compound & symmetry & system & expt. & functional & result \\
\hline
MoSe$_2$ & P-6m2 & P = 2 GPa & MoSe2 (layer-type, P63/mmc) at ambient pressure: band gap = 1.1 eV & r2SCAN+rVV10 & calculated band gap 0.91 eV \\
simple cubic P & - & - & P (black phosphorus (orthorhombic), Cmce): band gap = 0.33 eV (4.4 K, scanning tunneling spectroscopy) & MN12-SX & calculated band gap 0.00 eV \\
ScCd$_3$AlO$_6$ & R3m & - & - & r2SCAN-L & calculated band gap 0.78 eV \\
Ta7Mo & Pmmm & - & - & MACE-MPA-0 (machine-learned potential) & lowest optical phonon at the zone centre (negative if imaginary) 64.36 cm⁻¹ \\
B11 TiAu & P4/nmm & biaxial ε$_∥$ = +3%, (110) plane & - & HSE & density of states within about 0.2 eV of the Fermi level 0.405 states/eV per atom; mean Fermi velocity 5.692 10⁵ m/s \\
Sn$_2$GeS$_6$ & R-3 & - & - & HSE & calculated band gap 2.04 eV \\
AgCo$_4$Ni$_3$ & P3m1 & (0001) in-plane biaxial strain of -2.25%, no out-of-plane cell relaxation & - & BEEF-vdW & net moment 1.05 μB per atom \\
Hf$_5$AgIn$_4$ & P4/mmm & - & - & GGA-PBEsol & calculated band gap 0.00 eV \\
PtN$_2$ & Pa-3 & (111) in-plane biaxial strain of -1.5%, no out-of-plane cell relaxation & - & DFT-LDA & hole mass (harmonic mean over directions) 0.287 m_e; energy relative to the unstrained cell 11.20 meV/atom; mean in-plane stress, positive in tension -13.12 GPa \\
VPd$_4$Au$_3$ & Fmmm & - & - & MS1 & net moment 0.00 μB per atom \\
Mg$_4$IrPtAl$_2$ & P-6m2 & biaxial ε$_∥$ = -2%, (0001) plane & - & GGA-PBEsol & volume 17.0 Å³ per atom \\
Ti$_2$Al$_3$Ir$_3$ & R-3m & - & - & r²SCAN & density 10.58 g/cm³; mean distance to the nearest neighbour 2.619 Å; lattice constant a 5.566 Å; lattice constant c 26.45 Å; mean distance from the Ir site to its 12 nearest neighbours 2.733 Å \\
Cd$_6$S$_2$Se$_3$Te & Pm & +0.8% uniaxial deformation along [001] & - & GLLB-SC & hole mass (harmonic mean over directions) 0.312 m_e \\
W$_3$Mo$_4$ & I4/mmm & - & - & GGA-PBEsol & volume 15.5 Å³ per atom \\
K$_4$CdZnSn$_2$ & C2/m & - & - & GGA-PBEsol & volume 35.1 Å³ per atom \\
δ-WN & - & +4.5% shear, axes [0001] and [1-100] & - & HSE03 & calculated band gap 0.00 eV \\
M'-YTaO$_4$ & P2/c & - & a = 5.11, c = 5.292 Å (XRD, on the paper's own axes); YTaO4 (M' monoclinic, P2/c): density = 7.55 g/cm³ (lightly doped phosphor) & GGA-PBEsol & density 7.630 g/cm³; mean distance to the nearest neighbour 1.978 Å; lattice constant a 5.105 Å; lattice constant b 5.422 Å; lattice constant c 5.287 Å; β of the conventional cell 96.74 ° \\
α-NbO$_2$ & I4$_1$/a & - & shear modulus = 97.19 GPa (tetragonal, 296 K, Hill average from single-crystal constants, ultrasonic pulse), C11 = 433 GPa (single crystal, 293 K), C12 = 93 GPa (low-temperature phase (distorted rutile), single crystal, low temperature), C13 = 171 GPa (single crystal, 293 K) & HSE & calculated smallest direct gap 1.605 eV; shear modulus (Hill average) 99.71 GPa; Young's modulus (Hill average) 263.2 GPa; elastic constant C11 430.1 GPa; elastic constant C12 108.4 GPa; elastic constant C13 176.6 GPa \\
CrS$_2$ & Fmm2 & lattice fixed to that of VS$_2$ & - & r2SCAN-L & onset of strong absorption (10 per μm) 0.980 eV; reflectance at 589 nm 51.68 %; refractive index at 589 nm 2.416; extinction coefficient at 589 nm 2.886; refractive index at 193 nm 0.956; extinction coefficient at 193 nm 1.461 \\
BeCAs$_2$ & I-42d & - & - & PET-OMat-S (machine-learned potential) & volume 15.7 Å³ per atom \\
Lu2O3 & Cmcm & -3% biaxial strain in the (010) plane & unstrained Lu2O3 (Ia-3): refractive index = 1.91 (ceramic) & r²SCAN & reflectance at 589 nm 13.68 %; refractive index at 589 nm 2.174; extinction coefficient at 589 nm 0.000; refractive index at 193 nm 2.575; extinction coefficient at 193 nm 0.452 \\
Sr$_8$SnPbO$_{12}$ & R-3 & +1% uniaxial deformation along [11-20] & - & HSE & onset of strong absorption (10 per μm) 4.462 eV; reflectance at 589 nm 10.06 %; refractive index at 589 nm 1.929; extinction coefficient at 589 nm 0.000; refractive index at 193 nm 2.353; extinction coefficient at 193 nm 0.450 \\
ZnV$_2$O$_6$ & C2/m & lattice fixed to that of CdV$_2$O$_6$ & - & GGA-PBEsol & mean distance to the nearest neighbour 1.767 Å; mean distance from the Zn site to its 6 nearest neighbours 2.159 Å \\
GaSc$_2$N$_3$ & Cmcm & biaxial ε$_∥$ = +1.5%, (100) plane & - & r²SCAN & volume 12.8 Å³ per atom \\
SrLaCu$_2$In$_{12}$ & I4/mmm & - & - & GGA-PBEsol & energy of formation -0.18 eV per atom \\
NaCl-type CdSe & - & - & CdSe (P63mc): volume = 28.05 Å³/atom (diffraction) & OFR2 & volume 22.4 Å³ per atom \\
WGe$_2$ & Fddd & - & - & optB88-vdW & volume 15.6 Å³ per atom \\
NbCo$_4$Al$_3$ & I4/mmm & - & - & SevenNet-l3i5 (machine-learned potential) & bulk modulus 191 GPa \\
Ru$_3$PtPdNi$_7$ & Fmmm & - & - & GGA-PBEsol & density 11.80 g/cm³; mean distance to the nearest neighbour 2.513 Å; lattice constant a 7.070 Å; lattice constant b 7.350 Å; lattice constant c 22.00 Å; mean distance from the Ru site to its 12 nearest neighbours 2.564 Å \\
PtBaK$_{2}$O$_{4}$ & I$\bar{4}$m2 & +1% biaxial strain parallel to (001) & - & GGA-PBEsol & density of states within about 0.2 eV of the Fermi level 1.394 states/eV per atom; energy relative to the unstrained cell 1.866 meV/atom; mean in-plane stress, positive in tension 1.768 GPa \\
Sb4S3Se3 & - & sheet, +4% biaxial strain in its plane & - & SCAN & hole mass (harmonic mean over directions) 0.467 m_e \\
Li3NbS2Se2 & Cmm2 & - & - & PET-OMat-S (machine-learned potential) & shear modulus (Hill average) 5.62 GPa; Young's modulus (Hill average) 14.21 GPa; Poisson's ratio (Hill average) 0.266; longitudinal speed of sound in a polycrystal 2.735 km/s; transverse speed of sound in a polycrystal 1.545 km/s; elastic Debye temperature 165.3 K \\